When Co5MnAu6O12 (space group No. 12) is calculated with r2SCAN+U, the energy of formation is -0.9 eV per atom. When NdAsS (space group No. 62) is calculated with r2SCAN+rVV10 (remark: 4f moments left out), the net moment is 0.0 μB per atom. We ran r2SCAN meta-GGA on Ag4HgGe2S7 (space group No. 9) and found that its bulk modulus is 51 GPa. We ran r2SCAN meta-GGA on a (11-20)-oriented Nb3GaSi5 surface (space group No. 152) and found that its surface energy is 2.1 J/m². When Cu5Si2S7 (space group No. 9) is calculated with r2SCAN meta-GGA, the shear modulus is 35 GPa and the Young's modulus is 93 GPa. We ran r2SCAN meta-GGA on Sc8Zr4Co2RuSnGe2 (space group No. 71) and found that its net moment is 0.0 μB per atom. We ran DFT-LDA on TaGeAs (space group No. 129) and found that its volume is 16 Å³ per atom. When Na2CaNi (space group Cmcm) is calculated with r2SCAN meta-GGA, the energy of formation is 0.0 eV per atom. When Ca16NiS15 (space group No. 229) is calculated with HSE06 hybrid DFT, the calculated band gap is 2.4 eV. When SrAu2SiS4 (space group I222) is calculated with r2SCAN meta-GGA, the density is 5.55 g/cm³, the energy above competing phases is 49 meV/atom and the cohesive energy is 4.07 eV/atom. We ran r2SCAN meta-GGA on the (110) surface of Ni17B8 (space group Fm-3m) (no spin) and found that its surface energy is 2.0 J/m². When Ba8NiPt7Si8 (space group R3) is calculated with r2SCAN meta-GGA, the net moment is 0.0 μB per atom. We ran r2SCAN meta-GGA on PtTl (space group No. 194) and found that its bulk modulus is 108 GPa. When CdI2-type PtO2 is calculated with r2SCAN meta-GGA, the bulk modulus is 73 GPa. Experiment gives PtO2 (Pa-3) a bulk modulus of 314 GPa. We ran r2SCAN+rVV10 on CuNi3Te4 (space group No. 12) and found that its shear modulus is 32 GPa and its Young's modulus is 87 GPa. When Sr32Mg15SiP32 (space group No. 8) is calculated with LAK, the energy of formation is -1.1 eV per atom. When Zn3P2S8 (space group No. 118) is calculated with the study of doping limits (r2SCAN, against HSE06's band edges), the n-type doping limit below the conduction-band bottom is 1.65 eV and the p-type doping limit above the valence-band top is 0.61 eV. We ran r2SCAN+rVV10 on KNbO2 (space group No. 194) and found that its volume is 12 Å³ per atom. When Ta5W17GeSb (space group No. 99) is calculated with r2SCAN meta-GGA, the density is 17.65 g/cm³, the energy above competing phases is 160 meV/atom, the cohesive energy is 7.52 eV/atom and the states at Fermi level is 0.68 per eV per atom. We ran r2SCAN meta-GGA on NdCo3Si2 (space group No. 191) and found that its volume is 14 Å³ per atom. We ran r2SCAN+U on CuBe4O5 (space group No. 131) and found that its largest atomic moment is 0.66 μB, its magnetisation is 0.00 T and its lead of parallel spins over the best other order is -3 meV per magnetic atom. We ran r2SCAN+rVV10 on CsAlTe2 (space group No. 15) and found that its density is 4.41 g/cm³, its energy above competing phases is -106 meV/atom and its cohesive energy is 3.39 eV/atom. When a (12-2)-oriented MnFe4Ga surface (space group No. 2) is calculated with r2SCAN meta-GGA, the surface energy is 2.0 J/m². We ran r2SCAN meta-GGA on GaTaO4 (space group No. 18) and found that its energy of formation is -2.6 eV per atom.